DFT results

When W3MoSe8 [Pmm2] (+3% uniaxial strain along [010], other dimensions held) is calculated with PBE+D3(BJ) (remark: doubtful), the conduction-band effective mass is 0.75 m₀.
We ran mBJ on SnSiO₄ [#216] and found that its conduction-band effective mass is 0.54 m₀.
We ran DFT-r2SCAN on YInAlGaO6 [R3] (+1% biaxial strain in the (0001) plane) and found that its conduction-band effective mass is 0.35 m₀.
When cadmoindite (CdIn₂S₄) is calculated with DFT-r2SCAN, the conduction-band effective mass is 0.13 m₀. In experiments on it, the electron mass is 0.19 m_e (single crystal, density-of-states mass from Seebeck and Hall measurements).
When Al₄Te₂SeS [#156] (+2% [1-100] uniaxial strain, lateral dimensions fixed) is calculated with GLLB-SC, the conduction-band effective mass is 0.44 m₀.
When AgBeN [P21/c] is calculated with PBE+D4, the conduction-band effective mass is 0.42 m₀.
We ran rSCAN on Pb₂ZrHfO₆ [#25] ((001) plane strained biaxially by +2%) and found that its conduction-band effective mass is 0.33 m₀.
We ran DFT-PBE on Ag3AsSe3 [R3c] (-2% biaxial strain in the (0001) plane) and found that its conduction-band effective mass is 0.35 m₀.